Calculations on La2NiTcO6 (space group P63/mmc) with r2SCAN+rVV10 yield a maximum local magnetic moment of 1.53 Bohr magnetons, a magnetisation μ0M of 0.00 T and an E(lowest non-FM order) − E(FM) of -78 meV per magnetic atom.
With r2SCAN+U, we obtain for PbFe2O4 (space group Ama2) a maximum local magnetic moment of 3.68 Bohr magnetons, a magnetisation μ0M of 0.00 T and an E(lowest non-FM order) − E(FM) of -297 meV per magnetic atom.
With r2SCAN+U+rVV10, we obtain for VMoO3 (space group R3c) a maximum local magnetic moment of 1.61 Bohr magnetons, a magnetisation μ0M of 0.00 T and an E(lowest non-FM order) − E(FM) of -97 meV per magnetic atom.
Calculations on Co2Ge3O8 (space group R-3m) with r2SCAN+U yield a maximum local magnetic moment of 2.49 Bohr magnetons, a magnetisation μ0M of 0.00 T and an E(lowest non-FM order) − E(FM) of -10 meV per magnetic atom.
Calculations on Mn2TiRuO6 (space group R3) with HSE06 yield a maximum local magnetic moment of 4.12 Bohr magnetons, a magnetisation μ0M of 0.86 T and an E(lowest non-FM order) − E(FM) of 5 meV per magnetic atom.
Calculations on KBaCo2O4 (space group P21) with r2SCAN+U yield a maximum local magnetic moment of 2.75 Bohr magnetons, a magnetisation μ0M of 0.09 T and an E(lowest non-FM order) − E(FM) of -120 meV per magnetic atom.
With r2SCAN+rVV10, we obtain for MnCrSe2Br (space group Pnma) a maximum local magnetic moment of 4.35 Bohr magnetons, a magnetisation μ0M of 0.00 T and an E(lowest non-FM order) − E(FM) of -2 meV per magnetic atom.
With r2SCAN, we obtain for MnRhZn2 (space group Fm-3m) a maximum local magnetic moment of 3.83 Bohr magnetons, a magnetisation μ0M of 0.00 T, a magnitude of the spin polarization at the Fermi level of 0.0 % and an E(lowest non-FM order) − E(FM) of -53 meV per magnetic atom.
With r2SCAN, we obtain for ZnReCl6 (space group Fm-3m) a maximum local magnetic moment of 1.77 Bohr magnetons, a magnetisation μ0M of 0.00 T and an E(lowest non-FM order) − E(FM) of -23 meV per magnetic atom.
With r2SCAN+U, we obtain for Rb2KFeF5 (space group Fmmm) a maximum local magnetic moment of 3.46 Bohr magnetons, a magnetisation μ0M of 0.00 T and an E(lowest non-FM order) − E(FM) of -27 meV per magnetic atom.
Calculations on lithium nickel oxide (LiNiO2) (space group C2/c) with HSE06 yield a maximum local magnetic moment of 0.85 Bohr magnetons, a magnetisation μ0M of 0.35 T and an E(lowest non-FM order) − E(FM) of -1 meV per magnetic atom.
With r2SCAN+rVV10, we obtain for CsMn2CuAs2 (space group P4/nmm) a maximum local magnetic moment of 3.97 Bohr magnetons, a magnetisation μ0M of 0.00 T and an E(lowest non-FM order) − E(FM) of -376 meV per magnetic atom.
Calculations on TlCrVCl6 (space group C2/m) with r2SCAN+U yield a maximum local magnetic moment of 2.68 Bohr magnetons, a magnetisation μ0M of 0.00 T and an E(lowest non-FM order) − E(FM) of -57.6 meV per magnetic atom.
With r2SCAN, we obtain for Ba2LaIrO6 (space group R-3) a maximum local magnetic moment of 0.87 Bohr magnetons, a magnetisation μ0M of 0.15 T, a magnitude of the spin polarization at the Fermi level of 100 % and an E(lowest non-FM order) − E(FM) of 23 meV per magnetic atom.
With r2SCAN, we obtain for Rb2CuF4 (space group Cmce) (remark: the magnetic order is undecided) a maximum local magnetic moment of 0.76 Bohr magnetons, a magnetisation μ0M of 0.10 T and an E(lowest non-FM order) − E(FM) of 0.0 meV per magnetic atom.
With r2SCAN, we obtain for Ti5Mn2N2 (space group I4/mmm) (remark: the magnetic order is undecided) a maximum local magnetic moment of 0.90 Bohr magnetons, a magnetisation μ0M of 0.00 T and a magnitude of the spin polarization at the Fermi level of 0.0 %.
With r2SCAN+U, we obtain for MnCrCl4 (space group P21212) a maximum local magnetic moment of 4.45 Bohr magnetons, a magnetisation μ0M of 0.00 T and an E(lowest non-FM order) − E(FM) of -17 meV per magnetic atom.
With r2SCAN, we obtain for Co3V3S8 (space group R-3m) a maximum local magnetic moment of 2.19 Bohr magnetons, a magnetisation μ0M of 0.00 T and an E(lowest non-FM order) − E(FM) of -78 meV per magnetic atom.
With r2SCAN+rVV10, we obtain for W3Mo2Se6Cl6 (space group P31m) a maximum local magnetic moment of 2.02 Bohr magnetons and a magnetisation μ0M of 0.19 T.
With r2SCAN+U, we obtain for RuVO5 (space group C2/c) a maximum local magnetic moment of 1.16 Bohr magnetons, a magnetisation μ0M of 0.00 T and an E(lowest non-FM order) − E(FM) of -198 meV per magnetic atom.
Calculations on LiSc2Ag (space group P4/nmm) with PBE yield a maximum local magnetic moment of 0.19 Bohr magnetons, a magnetisation μ0M of 0.06 T, a magnitude of the spin polarization at the Fermi level of 4 % and an E(lowest non-FM order) − E(FM) of 1 meV per magnetic atom.
With r2SCAN, we obtain for Li2EuAlO4 (space group I-42m) a maximum local magnetic moment of 5.97 Bohr magnetons, a magnetisation μ0M of 0.83 T and an E(lowest non-FM order) − E(FM) of 2 meV per magnetic atom.
Experimentally, BaMn2P2 (ThCr2Si2-type tetragonal, I4/mmm) has an ordered moment of 4.2 μB (powder, for Mn, neutron diffraction). Calculations on BaMn2P2 (space group P-3m1) with r2SCAN yield a maximum local magnetic moment of 3.91 Bohr magnetons, a magnetisation μ0M of 0.00 T and an E(lowest non-FM order) − E(FM) of -329 meV per magnetic atom.
Experimentally, LiFeO2 (tetragonal, I41/amd) has an ordered moment of 4.5 μB (for Fe, 77 K). With r2SCAN+U, we obtain for lithium iron(III) oxide (LiFeO2) (space group I-42d) a maximum local magnetic moment of 3.70 Bohr magnetons, a magnetisation μ0M of 0.00 T and an E(lowest non-FM order) − E(FM) of -277.4 meV per magnetic atom.
With r2SCAN+rVV10, we obtain for Li2MnO2 (space group Immm) a maximum local magnetic moment of 4.01 Bohr magnetons and a magnetisation μ0M of 1.11 T.
Calculations on YbAsO4 (space group Cmcm) with HSE06 yield a maximum local magnetic moment of 0.98 Bohr magnetons, a magnetisation μ0M of 0.00 T and an E(lowest non-FM order) − E(FM) of -7 meV per magnetic atom.
With r2SCAN, we obtain for K2RuOsO6 (space group Fm-3m) a maximum local magnetic moment of 0.96 Bohr magnetons, a magnetisation μ0M of 0.00 T and a magnitude of the spin polarization at the Fermi level of 100 %.
With r2SCAN, we obtain for Ta3MnFe2 (space group P4/mmm) a maximum local magnetic moment of 1.60 Bohr magnetons, a magnetisation μ0M of 0.26 T, a magnitude of the spin polarization at the Fermi level of 55 % and an E(lowest non-FM order) − E(FM) of 34 meV per magnetic atom.
With r2SCAN, we obtain for Mn3FeBeB3 (space group Pm) a maximum local magnetic moment of 2.36 Bohr magnetons, a magnetisation μ0M of 1.43 T, a magnitude of the spin polarization at the Fermi level of 28 % and an E(lowest non-FM order) − E(FM) of 107 meV per magnetic atom.
Calculations on Eu4Cu2S5 (space group P-3m1) with PBE yield a maximum local magnetic moment of 6.72 Bohr magnetons, a magnetisation μ0M of 1.36 T, a magnitude of the spin polarization at the Fermi level of 78 % and an E(lowest non-FM order) − E(FM) of 1 meV per magnetic atom.
As measured, MnRhP (P-62m) has a saturation moment per atom of 1 μB (4.2 K, magnetization). Calculations on MnRhP (space group Pnma) with PBE yield a maximum local magnetic moment of 3.05 Bohr magnetons, a magnetisation μ0M of 0.90 T, a magnitude of the spin polarization at the Fermi level of 49 % and an E(lowest non-FM order) − E(FM) of 118 meV per magnetic atom.
With r2SCAN, we obtain for W6Co7 (space group R-3m) a maximum local magnetic moment of 1.87 Bohr magnetons, a magnetisation μ0M of 0.42 T, a magnitude of the spin polarization at the Fermi level of 10 % and an E(lowest non-FM order) − E(FM) of -7 meV per magnetic atom.